{"formula": "CuSiF6 (copper(II) hexafluorosilicate)", "sg": "No. 2", "xc": "hybrid DFT (HSE06)", "V/N [A^3/atom]": 11.6}
{"formula": "Co2NiAl", "sg": "No. 225", "xc": "LDA (VWN)", "net magnetization [μB/atom]": 0.54}
{"formula": "HfAuCu4", "sg": "F-43m", "xc": "PET-MAD-S 1.6 (machine-learned potential)", "Hill shear modulus [GPa]": 76.70, "E_Hill [GPa]": 196.5, "C11 [GPa]": 234.7, "C12 [GPa]": 106.8, "C44 [GPa]": 86.64, "isotropic Poisson ratio (VRH)": 0.281}
{"formula": "CaPdAs", "sg": "P-6m2", "xc": "DFT (r2SCAN)", "θ_D from the mean sound velocity [K]": 268.4}
{"formula": "Sr2Pd4ZnSi3", "sg": "No. 115", "xc": "DFT (PBEsol)", "V/N [A^3/atom]": 18.3}
{"formula": "GeH4", "sg": "I-43m", "case": "at 1 GPa", "xc": "HSE06+D3", "calculated E_g^dir [eV]": 7.705}
{"formula": "Hf2TiPd2Ni2Sb4", "sg": "No. 6", "xc": "PET-OMat-S (machine-learned potential)", "bulk modulus [GPa]": 102}
{"formula": "KSrHgSb", "sg": "No. 215", "xc": "TASK", "remark": "doubtful", "CBM effective mass [m_0]": 1.03}
{"formula": "tetragonal BaTiO3", "sg": "P4mm", "xc": "GLLB-SC", "CBM effective mass [m_0]": 0.80, "expt.": "electron mass = 6.5 m_e (n-type)"}
{"formula": "BaHfSn2O6", "sg": "No. 99", "xc": "OFR2", "ΔH_f [eV atom⁻¹]": -2.43}
{"formula": "Rb2Al2PbSn", "sg": "No. 99", "xc": "DFT (PBEsol)", "remark": "doubtful", "density of states N(E) averaged over approximately E_F ± 0.2 eV [states/eV per atom]": 0.179}
{"formula": "TiIr", "sg": "P4/mmm", "case": "+5.4% shear strain between [001] and [100]", "xc": "HSE12s+SOC", "calculated bandgap energy [eV]": 0.00, "expt.": "unstrained TiIr (phase not stated): band gap = 0 eV (a metal, no gap)"}
{"formula": "CaAuP", "sg": "P63/mmc", "xc": "MACE-MPA-0 (machine-learned potential)", "V/N [A^3/atom]": 20.9, "expt.": "volume = 20.47 Å³/atom (diffraction)"}
{"formula": "Cr4AgZnSe8", "sg": "No. 216", "xc": "TPSS", "calculated bandgap energy [eV]": 0.00}
{"formula": "HgGe3C2", "sg": "P3m1", "xc": "PET-MAD-S 1.6 (machine-learned potential)", "lowest zone-center optical phonon frequency (negative if imaginary) [cm-1]": 57.58}
{"formula": "Pb2HgSn3S6", "sg": "No. 12", "xc": "r2SCAN-L", "CBM effective mass [m_0]": 0.18}
{"formula": "Sb2Si3S9", "sg": "No. 176", "case": "+1% biaxial strain in the (0001) plane", "xc": "rev-vdW-DF2", "m_h* (harmonic average over directions) [m_0]": 2.052, "strain energy [meV/atom]": 0.760, "direction-averaged in-plane stress σ_ip (positive for tension) [GPa]": 0.498}
{"formula": "CsVN2", "sg": "No. 227", "xc": "hybrid DFT (HSE06)", "unit cell dimension a [angstrom]": 8.280, "mass density [g/cm3]": 4.958, "average nearest-neighbor distance ⟨d_NN⟩ [angstrom]": 2.203, "smallest first-neighbour distance of nitrogen [angstrom]": 1.793, "first-shell N bond distance (max.) [angstrom]": 1.793}
{"formula": "CaTiF5", "sg": "No. 15", "xc": "hybrid DFT (HSE06)", "V/N [A^3/atom]": 15.1, "expt.": "volume = 14.94 Å³/atom (293 K, diffraction)"}
{"formula": "V2Fe", "sg": "No. 139", "case": "on the lattice of V2Ru", "xc": "DFT (PBEsol)", "bulk modulus [GPa]": 137}
{"formula": "Sc2InGaO6", "sg": "No. 146", "case": "+1.5% uniaxial strain along [11-20]", "xc": "DFT (PBEsol)", "remark": "doubtful", "m_h* (harmonic average over directions) [m_0]": 1.856}
{"formula": "TiSiC2", "sg": "No. 186", "case": "+1.5% uniaxial strain along [11-20], other dimensions held", "xc": "DFT-LDA", "CBM effective mass [m_0]": 0.68}
{"formula": "Ba2ZrSnO6", "sg": "No. 123", "xc": "DFT-LDA", "calculated bandgap energy [eV]": 2.29, "expt.": "BaZr0.5Sn0.5O3 (alloy, Pm-3m): band gap = 4.2 eV (UV-vis diffuse reflectance at room temperature)"}
{"formula": "Sb2S3", "case": "sheet, on the lattice of Sb2Se3", "xc": "HSE06@PBE", "calculated E_g^dir [eV]": 1.694}